Na2TlBO3 in Pmmn, No. 59 by r²SCAN => average volume per atom 13.5 Å³ per atom
KVOF4 in P21/c, No. 14 by r²SCAN => average volume per atom 14.4 Å³ per atom; vs experiment: volume 14.67 Å³/atom (diffraction)
RbKGeSe3 in P-1 by r2SCAN+rVV10 => average volume per atom 32.2 Å³ per atom
Sr-Au-Zn compound SrAu8Zn4 in I4/mmm, No. 139 by r²SCAN => average volume per atom 17.8 Å³ per atom
cesium lead erbium chloride CsPbErCl6 in P312, No. 149 by r2SCAN+rVV10 => average volume per atom 36.3 Å³ per atom
Y4RhSnGe4 in C2/m by r²SCAN => average volume per atom 21.7 Å³ per atom
Eu2Co2O2SeS in P3m1 by r²SCAN => average volume per atom 18.0 Å³ per atom
ordered ZnGa2.5Al2.5 in C2/m, No. 12 by r²SCAN => average volume per atom 17.2 Å³ per atom
W-Cr-Rh-Ir compound WCrRhIr in Pmmm, No. 47 by r²SCAN => average volume per atom 14.0 Å³ per atom
actinium copper oxide Ac2CuO4 in I4/mmm, No. 139 by r2SCAN+U => average volume per atom 14.6 Å³ per atom
KSr(NH2)3 in P21/c, No. 14 by r²SCAN => average volume per atom 12.0 Å³ per atom
V4SiC3 in P63/mmc, No. 194 by r²SCAN => average volume per atom 10.1 Å³ per atom